{"compound": "Hf₂CN₄", "space_group": "P3̄m1, no. 164", "system": "antimony on the hafnium site", "method": "r2SCAN, against HSE06's band edges", "donor transition level below the conduction band minimum [eV]": 2.24, "acceptor energy level E_A measured from the top of the valence band [eV]": 1.48, "deepest defect transition level, from the nearer of the VBM and CBM [eV]": 1.48, "photon energy ħω_max at the maximum of the defect emission band [eV]": 1.33, "classical capture barrier [eV]": 0.60}
{"compound": "CuNi₂Ca₄C₅", "space_group": "C2/m, no. 12", "method": "RPBE", "remark": "−0.80 eV on another face", "adsorption energy of atomic hydrogen at the GGA-RPBE level [eV]": -0.57}
{"compound": "Ca₃Si₄", "space_group": "Immm, no. 71", "lab value": "Ca3Si4 (P63/m): formation enthalpy -0.4208 eV/atom (powder, 298 K, Knudsen effusion mass spectrometry and microbalance)", "method": "DFT-r2SCAN", "formation energy [eV/atom]": -0.51}
{"compound": "Rh₂SrP₂", "space_group": "I4/mmm, no. 139", "system": "(103) surface", "method": "DFT-r2SCAN", "WF [eV]": 3.92}
{"compound": "NbNaS₆", "space_group": "Cc, no. 9", "system": "neutral sulfur monovacancy", "method": "DFT-r2SCAN", "vacancy-induced change in total magnetic moment [μB]": 0.00}
{"compound": "Cu₃Ni₄Hf₂", "space_group": "C2/m, no. 12", "method": "DFT-r2SCAN", "shear modulus [GPa]": 69, "elastic modulus [GPa]": 184}
{"compound": "Fe₂TlNa₃O₆", "space_group": "C2/m, no. 12", "method": "r2SCAN+U", "theoretical density [g/cm^3]": 5.75, "energy relative to the most stable decomposition products [meV per atom]": 38}
{"compound": "ordered MgSn₀.₅Ge₀.₅N₂", "space_group": "Pmn2₁, no. 31", "method": "DFT-HSE06", "N_v*K* (electrons, HSE06)": 1, "effective mass m* of electrons along the axis of smallest mass from the HSE06 hybrid functional [m_0]": 0.19, "HSE06 electron effective mass along the heaviest direction [m_0]": 0.25, "min[E_CB2(k) − E_CB1(k)] for k near the CBM (HSE06) [eV]": 2, "assured N_v*K* for electrons (HSE06)": 1, "assured electron DOS mass m_de calculated with the HSE06 hybrid functional [m_0]": 0.22}
{"compound": "AlMn₆Ge", "space_group": "P4/mmm, no. 123", "system": "(112) surface", "method": "DFT-r2SCAN", "remark": "on (112), nearest to Mn", "energy barrier for dissociating gaseous H₂ on the surface (r²SCAN) [eV]": 0.08}
{"compound": "MoZr₄C₅", "space_group": "R3̄m, no. 166", "system": "sulfur at an interstitial site", "method": "DFT-r2SCAN", "net spin moment change of the simulation cell after inserting one sulfur atom [μB]": 0.00}
{"compound": "Fe₈CuLi₁₆B₇O₃₂", "space_group": "C2, no. 5", "method": "DFT-HSE06", "calculated band-gap energy [eV]": 2.08}
{"compound": "Al₈GaAg₁₆B₇S₃₂", "space_group": "I4̄, no. 82", "method": "B3LYP", "V/N [Å³/atom]": 19.9}
{"compound": "diopside (calcium magnesium metasilicate)", "space_group": "C2/c, no. 15", "system": "(110) surface", "method": "DFT-r2SCAN", "IP [eV]": 7.34}
{"compound": "SnGeO4", "space_group": "Cmmm", "system": "interstitial Mg", "method": "the study of a defect (r2SCAN, against HSE06's band edges)", "defect formation energy at mid-gap under the most favorable growth conditions [eV]": 0.45, "midgap interstitial formation energy E_form relative to the elemental phase [eV]": -3.13}
{"compound": "Zr₂ScSi₂", "space_group": "P4/mbm, no. 127", "system": "(110) surface", "method": "DFT-r2SCAN", "WF [eV]": 3.06}
{"compound": "anti-Ruddlesden-Popper Ca₄P₂O", "method": "DFT-r2SCAN", "magnetic moment [μB per atom]": 0.00}
{"compound": "Au₂Ag₅", "space_group": "C2/c, no. 15", "method": "DFT-r2SCAN", "V/N [Å³/atom]": 17.4}
{"compound": "TaK₃Se₄", "space_group": "I4̄3m, no. 217", "method": "r2SCAN+rVV10", "elongation of the equilibrium crystal habit": 1, "flatness of the equilibrium crystal habit": 1, "weighted surface energy of the Wulff shape [J m⁻²]": 0.313, "E_f of a 5 nm nanoparticle [eV/atom]": -1.216}
{"compound": "tribarium silicate (Ba₃SiO₅)", "space_group": "I4/mcm, no. 140", "system": "gap: HSE06, wavelength: 589, thickness: 500", "method": "r2SCAN with spin-orbit coupling, by independent particles and with the shift to HSE06's gap", "polarization anisotropy of the absorption onset with spin-orbit coupling [eV]": 0.08, "absorption coefficient α at λ = 589 nm (SOC included) [per μm]": 0, "solar cell efficiency limit η_max at 500 nm absorber thickness including spin-orbit interaction [%]": 0.0, "high-frequency dielectric constant in the independent-particle approximation with spin-orbit coupling": 3.40, "Abbe number including spin–orbit coupling": 46.9}
{"compound": "SnSrN₂", "space_group": "Pna2₁, no. 33", "method": "derived from HSE06, and from the study of doping limits (r2SCAN, against HSE06's band edges)", "energy difference between the n-type and p-type doping limits [eV]": 2.09}
{"compound": "ordered AgInTe₀.₅Se₁.₅", "space_group": "C2, no. 5", "system": "(001) surface", "method": "DFT-r2SCAN", "surface energy [J m⁻²]": 0.31}
{"compound": "Mn₂NiS₄", "space_group": "Imma, no. 74", "method": "DFT-r2SCAN", "theoretical density [g/cm^3]": 4.00, "energy relative to the most stable decomposition products [meV per atom]": 38, "cohesive energy of the solid [eV/atom]": 4.05, "DOS at E_F [per eV per atom]": 0.28}
{"compound": "bismuth copper oxysulfide (BiCuOS)", "space_group": "P4/nmm, no. 129", "system": "(102) surface, slab: large", "method": "the study of adsorption in BEEF-vdW (on RPBE's structures)", "BEEF-vdW error estimate for E_ads(H) [eV]": 0.24, "BEEF-vdW ensemble standard deviation of the CH₃ adsorption energy [eV]": 0.21, "standard deviation of E_ads(H) − E_ads(CH₃) over the BEEF-vdW ensemble [eV]": 0.37}
{"compound": "Ca₂Ge₃O₈", "space_group": "C2/m, no. 12", "system": "(311̄) surface", "method": "DFT-r2SCAN", "surface energy [J m⁻²]": 0.82}